DFT results

Mo₃Mn₃B₈ (No. 25) by DFT-r2SCAN -> largest atom-resolved magnetic moment 3.00 Bohr magnetons, volume magnetization μ0M 0.00 T, absolute spin polarisation at the Fermi level 0.00 %, lowest energy among non-FM spin configurations, referenced to FM -12 meV per magnetic atom
PrAuGa₂(0001) (No. 166) by DFT-r2SCAN -> CH₄ adsorption energy ΔE_ads in the molecular state from r2SCAN -0.24 eV
Ti₂SiC (No. 194) by DFT-r2SCAN -> average surface energy γ_avg of the Wulff particle 2.20 J/m², proportion of the equilibrium particle surface occupied by the dominant facet type 47 %, ECS flatness 1, equilibrium crystal shape (ECS) elongation 1.36, Wulff shape sphericity Ψ 0.93, E_f of a 5 nm nanoparticle -0.635 eV per atom
KLaSiS₄ (No. 4) by DFT-HSE06 -> formation enthalpy -1.6 eV per atom
SrPd₂Ag₃ (No. 191) by DFT-r2SCAN -> bulk modulus B 89 GPa
Bi₁₆Zr₇SnO₄₀ (No. 8) by r2SCANh -> atomic volume 13 Å³ per atom
HfTi₃O₈ (No. 13), cobalt at the titanium position by r2SCAN, against HSE06's band edges -> donor CTL below the CB minimum 3.29 eV, Co defect level depth (deepest level) 1.89 eV, acceptor level position above Ev 1.67 eV
Ba8AgTa7O16N8 (P4mm), (001) surface by DFT-r2SCAN -> surface formation energy 1.0 J/m²
FeV₂O₆ (No. 15) by r2SCAN+U -> formation enthalpy -2.2 eV per atom; vs measured: FeV2O6 (phase not stated): formation enthalpy -1899 kJ/mol (298 K)
Ca₂BiO₂(PO₄) (No. 36) by DFT-HSE06 -> calculated band gap Eg 4.8 eV
GdInO3 (P63cm), (11-20) surface by DFT-r2SCAN -> energy of adsorption Ead of H bound to an anion -0.31 eV
PdAl₃(110) (No. 11) by DFT-r2SCAN -> surface formation energy 1.1 J/m²
Sc₄GeS₃ (No. 139) by DFT-r2SCAN -> atomic volume 19 Å³ per atom
Bi6MoO12 (R-3) by r2SCAN+rVV10 -> elastic shear modulus 27 GPa, Young's modulus 74 GPa
telluronevskite (Bi₃TeSe₂) (No. 164), (0001) slab by DFT-r2SCAN -> workfunction 4.5 eV
Fe4Ni (Fmmm), (010) surface by DFT-r2SCAN -> surface formation energy 2.4 J/m²
spinel cadmium gallium oxide (No. 227) by DFT-HSE06 -> calculated band gap Eg 3.4 eV; vs measured: band gap 3.5 eV (powder, diffuse reflectance)
Zr3Cu4Ge6 (I4/mmm), interstitial Fe by DFT-r2SCAN -> Fe–host binding energy for a single guest atom -0.26 eV, relaxation volume of one Fe interstitial 9.0 Å3, change in total magnetization of the cell upon insertion of one Fe atom 1.18 Bohr magnetons
ferrous hydrazinium sulfate (No. 2) by r2SCAN+rVV10 -> formation enthalpy -0.9 eV per atom
Ca₃Bi₂O (No. 55) by DFT-r2SCAN -> D_calc 5.70 g/cm3, signed distance to the hull of all other phases (positive above) 118 meV atom⁻¹, E_coh 3.86 eV per atom, electronic density of states at the Fermi level N(EF) 0.25 per eV per atom
triiron silicide(110) (No. 225) by BEEF-vdW, on RPBE's structures -> energy of adsorption Ead of oxygen at the BEEF-vdW level -0.83 eV
Fe₅Co₄ (No. 139), dilute solid solution of indium by DFT-r2SCAN -> In solution energy E_sol 1.25 eV, enthalpy of solution of In at saturation 1.25 eV, lattice volume change per dissolved indium atom 8.7 Å3
BaYAgSe3 (Cmcm) by r2SCAN+rVV10 -> calculated band gap Eg 1.6 eV
SrGa₂As₂(001) (No. 10) by DFT-r2SCAN -> surface formation energy 0.5 J/m²
FeTi₁₆Sn₃O₄₀ (No. 1) by HSEsol -> calculated band gap Eg 2.0 eV
yttrium orthoborate (No. 63) by r2SCAN+rVV10 -> magnetic moment per atom 0.0 μB/atom
Sc₂SiAs(101) (No. 63) by DFT-r2SCAN -> workfunction 4.0 eV
WO2F2 (Pmc21) by DD-RSH-CAM with spin-orbit coupling -> calculated difference between the lowest direct and fundamental band gaps (E_dir − Eg) in DD-RSH-CAM 1.18 eV
V₃SeCl₇ (No. 156) by DFT-r2SCAN -> bulk modulus B 15 GPa
GdNi₃(0001) (No. 166) by DFT-r2SCAN -> workfunction 3.0 eV
Rb4BeP2 (R-3m) by r2SCAN+rVV10 -> atomic volume 35 Å³ per atom
Fe₄Ni₃(221) (No. 2) by r2SCAN+rVV10 -> surface formation energy 2.6 J/m²